DFT results

Q: What does DFT-PBE give for a 2D sheet of Ta4Se5S3 (remark: doubtful: it includes the strain energy of another functional's geometry)?
A: The ΔHf is -0.91 eV/atom.

Q: What does SevenNet-l3i5 (machine-learned potential) give for PtLi2Sb (#216)?
A: The ΔHf is -0.69 eV/atom.

Task: estimate the DFT-PBEsol result for Cd6Mg2Se4TeS3 (#8).
Answer: ΔHf -0.73 eV/atom

Task: estimate the DFT (LDA) result for A-type yttrium oxide.
Answer: ΔHf -3.91 eV/atom
Measurements on Y2O3 (C) find a formation enthalpy of -1905.3 kJ/mol, or -3.9494 eV/atom (298 K).

Task: estimate the WC result for a sheet of TiZrSnS6.
Answer: ΔHf -1.15 eV/atom

Task: estimate the DFT-PBEsol result for Zn6Mg2S6SeTe (#8).
Answer: ΔHf -0.82 eV/atom

Q: What does optB88-vdW give for SnCSi10 (#21) (remark: doubtful: it includes the strain energy of another functional's geometry)?
A: The ΔHf is 0.15 eV/atom.

Q: What does DFT-PBEsol give for rocksalt strontium sulfide?
A: The ΔHf is -2.19 eV/atom.
Experimentally, SrS (Fm-3m) has a formation enthalpy of -453 kJ/mol.

Task: estimate the PBE+D3(BJ) result for 1T-TiSe2 (P-3m1).
Answer: ΔHf -1.12 eV/atom

Task: estimate the DFT-PBE result for NbHfN2 (#164) (remark: doubtful: it includes the strain energy of another functional's geometry).
Answer: ΔHf -1.55 eV/atom

Task: estimate the PBE+D3(BJ) result for a 2D sheet of VWS3Te (#31) (1-layer-thick film).
Answer: ΔHf -0.62 eV/atom

Q: What does SevenNet-0 (machine-learned potential) give for rocksalt niobium carbide?
A: The ΔHf is -0.52 eV/atom.
Measurements on it find a formation enthalpy of -141 kJ/mol, or -0.731 eV per atom.

Task: estimate the DFT-PBE result for W3ReS6Se2 (#156) (remark: doubtful: it includes the strain energy of another functional's geometry).
Answer: ΔHf -0.59 eV/atom

Task: estimate the PET-OMAD-S+D3(BJ) (machine-learned potential) result for a 2D sheet of InSbSeTe2 (#160) (1-layer-thick film).
Answer: ΔHf -0.08 eV/atom

Task: estimate the DFT-PBE result for IrMoO5 (Amm2).
Answer: ΔHf -1.30 eV/atom

Q: What does DFT-PBE give for Cd6ZnMgS3Se5 (#8)?
A: The ΔHf is -0.71 eV/atom.

Q: What does DFT-r2SCAN give for Cd3Mg4O7 (#12)?
A: The ΔHf is -2.15 eV/atom.

Q: What does MACE-MPA-0 (machine-learned potential) give for Li4RbCsI6 (#12)?
A: The ΔHf is -1.44 eV/atom.

Task: estimate the SCAN result for Al3PAs2 (Cc) (remark: doubtful: it includes the strain energy of another functional's geometry).
Answer: ΔHf -0.66 eV/atom

Q: What does revPBE+D3(BJ) give for Au6AsPS6 (R3) (remark: doubtful: it includes the strain energy of another functional's geometry)?
A: The ΔHf is -0.10 eV/atom.

Q: What does PBE+D3(BJ) give for a sheet of ReWS4 (Pm) (1 layer)?
A: The ΔHf is -0.58 eV/atom.

Q: What does PET-OMat-S (machine-learned potential) give for Si2Se3S (#5)?
A: The ΔHf is -0.47 eV/atom.

Q: What does r²SCAN+SOC give for Ga2InSc3N6 (#8) (remark: doubtful: it includes the strain energy of another functional's geometry)?
A: The ΔHf is -1.09 eV/atom.

Q: What does DFT-PBEsol give for AlInPAs (Pm)?
A: The ΔHf is -0.34 eV/atom.